Calculated properties

Calculations on hexagonal WSiC2 (P63mc) with GGA-PBEsol yield a V/N of 11.5 Å^3/atom. Calculations on Cu4OS (P-43m) with GGA-PBEsol yield a V/N of 15.6 Å^3/atom. Calculations on tetragonal ordered Al0.5Ga0.5P (P-4m2) with SCAN yield a V/N of 20.5 Å^3/atom. Calculations on delta-tungsten mononitride with GGA-PBE yield a V/N of 10.4 Å^3/atom. Experiment gives it a volume of 10.23 Å³/atom (diffraction). With DFT-LDA, we obtain for monoclinic HfTiAs2Br2 (Pm) a V/N of 22.7 Å^3/atom. Calculations on tetragonal Ba2HfZrO6 (P4/mmm) with GGA-PBEsol yield a V/N of 14.5 Å^3/atom. With PET-OMat-S+D3(BJ) (machine-learned potential), we obtain for C (Fd-3m) a V/N of 5.6 Å^3/atom. In experiments on it, the volume is 5.67 Å³/atom (303 K, diffraction). Calculations on trigonal CdSn2Cl6 (P-31m) with DFT-LDA yield a V/N of 26.1 Å^3/atom. With PBE+D3(BJ), we obtain for alpha-stannous oxide a V/N of 17.5 Å^3/atom. When SnO (P4/nmm) is measured, the volume is 17.46 Å³/atom (diffraction). Calculations on antifluorite diberyllium boride (Fm-3m) with PET-OMat-S (machine-learned potential) yield a V/N of 8.0 Å^3/atom. As measured, it has a volume of 8.49 Å³/atom (diffraction). With SevenNet-0 (machine-learned potential), we obtain for hexagonal ordered Ta0.5Nb0.5C (P-6m2) a V/N of 13.3 Å^3/atom. With GGA-PBEsol, we obtain for orthorhombic SnCaZn2Hf4O12 (Immm) a V/N of 12.2 Å^3/atom. With PET-OMAD-S (machine-learned potential), we obtain for monoclinic ordered PbSe0.5S0.5 (C2/m) a V/N of 27.1 Å^3/atom. Calculations on tetragonal Ag2CdNI (P4/mmm) with GGA-PBEsol yield a V/N of 19.0 Å^3/atom. Calculations on orthorhombic ordered Ga0.25Al0.75N (Pmn21) with GGA-PBEsol yield a V/N of 10.7 Å^3/atom. With PET-OMat-S (machine-learned potential), we obtain for monoclinic Ti5Te2Se2 (C2/m) a V/N of 20.0 Å^3/atom. Calculations on cubic nickel (Fm-3m) with EAM (force field) yield a V/N of 10.9 Å^3/atom. In the lab, it shows a volume of 10.94 Å³/atom (diffraction). With GGA-PBEsol, we obtain for cubic Si7C (P-43m) a V/N of 17.4 Å^3/atom. With PET-OMAD-S (machine-learned potential), we obtain for trigonal Ga3As2Sb (P3m1) a V/N of 24.6 Å^3/atom. With SevenNet-l3i5 (machine-learned potential), we obtain for orthorhombic CuCrF4 (Cmmm) a V/N of 13.2 Å^3/atom. Calculations on triclinic SnSiGeO6 (P1) with GGA-PBE yield a V/N of 15.2 Å^3/atom. Calculations on monoclinic ordered Sc0.8In0.2N (C2/m) with r²SCAN yield a V/N of 11.6 Å^3/atom. With GGA-PBE, we obtain for M-yttrium tantalate (C2/c) a V/N of 12.6 Å^3/atom. Measurements on YTaO4 (P2/c) find a volume of 12.21 Å³/atom (diffraction). With PET-OMAD-S (machine-learned potential), we obtain for orthorhombic ordered TiSe0.5S0.5 (Imm2) a V/N of 15.4 Å^3/atom.